Task: estimate the MACE-MPA-0 (machine-learned potential) result for KMgYN₂ (P4̄m2).
Answer: bulk modulus K 43 GPa

Task: estimate the MACE-MPA-0 (machine-learned potential) result for AgInBi₂ (P6̄m2).
Answer: bulk modulus K 44 GPa

Q: What does PET-OMat-S (machine-learned potential) give for ZrMnAuIn (P4mm)?
A: The bulk modulus K is 97 GPa.

In experiments on Te (P3121), the bulk modulus is 23 GPa (298 K).
Q: What does PBEsol give for trigonal Te (P3121)?
A: The bulk modulus K is 49 GPa.

Q: What does PET-OMAD-S (machine-learned potential) give for Ca₂CdSb (Amm2)?
A: The bulk modulus K is 38 GPa.

Measurements on AgCl (Fm-3m) find a bulk modulus of 44 GPa.
Q: What does MACE-MPA-0 (machine-learned potential) give for rock-salt AgCl (Fm-3m)?
A: The bulk modulus K is 43 GPa.

Q: What does PET-OMat-S (machine-learned potential) give for CoPtMnNi (P4mm) (remark: doubtful: it relaxed to a cell whose proportions differ from the given one's by over 8%)?
A: The bulk modulus K is 179 GPa.

Task: estimate the PET-MAD-S 1.6 (machine-learned potential) result for Mg2AsBr (R3m).
Answer: bulk modulus K 30 GPa

Q: What does MACE-MPA-0 (machine-learned potential) give for Rh2P (Fm-3m)?
A: The bulk modulus K is 234 GPa.

Q: What does PET-MAD-S 1.6 (machine-learned potential) give for Ti4GeC3 (P-43m)?
A: The bulk modulus K is 135 GPa.

Experiment gives ZnAl2O4 (Fd-3m) a bulk modulus of 211 GPa (polycrystal).
Task: estimate the CHGNet 0.3.0 (machine-learned potential) result for gahnite (zinc aluminate).
Answer: bulk modulus K 183 GPa

In experiments on PbS (Fm-3m), the bulk modulus is 59.3 GPa (galena).
Q: What does PBEsol give for galena (lead sulphide)?
A: The bulk modulus K is 60 GPa.

Experiment gives unstrained CoSi (P213) a bulk modulus of 207 GPa.
Q: What does r2SCAN give for CoSi (P213) (on the lattice of RhSi)?
A: The bulk modulus K is 11 GPa.

Measurements on Fe (bcc, Im-3m) find a bulk modulus of 168.3 GPa.
Task: estimate the PBEsol result for Fe (Fm-3m) (remark: doubtful).
Answer: bulk modulus K 319 GPa

Q: What does MACE-MPA-0 (machine-learned potential) give for B₃PAsSb (P3m1)?
A: The bulk modulus K is 145 GPa.

Task: estimate the r2SCAN result for In₂GaSb₃ (P3m1).
Answer: bulk modulus K 46 GPa

Task: estimate the PBE result for PbNbAsO6 (P312).
Answer: bulk modulus K 99 GPa

In the lab, Ta (Im-3m) shows a bulk modulus of 196.3 GPa (bcc, polycrystal, 298 K).
Task: estimate the PBEsol result for tantalum metal (Im3̄m).
Answer: bulk modulus K 211 GPa

Q: What does PET-OMAD-S (machine-learned potential) give for Li4AgAlSn2 (C2/m)?
A: The bulk modulus K is 35 GPa.

Task: estimate the PBEsol result for Zr2SiN4 (Fd-3m).
Answer: bulk modulus K 239 GPa

Q: What does MACE-MPA-0 (machine-learned potential) give for YIn₂GaN₄ (I4/mmm)?
A: The bulk modulus K is 160 GPa.

Q: What does PET-OMat-S (machine-learned potential) give for YInN₂ (Cmmm)?
A: The bulk modulus K is 150 GPa.

Task: estimate the SevenNet-0 (machine-learned potential) result for Mg2Cu3O5 (R3m).
Answer: bulk modulus K 115 GPa

Q: What does MACE-MPA-0 (machine-learned potential) give for SrHfNi₂Sb₂ (R3m)?
A: The bulk modulus K is 64 GPa.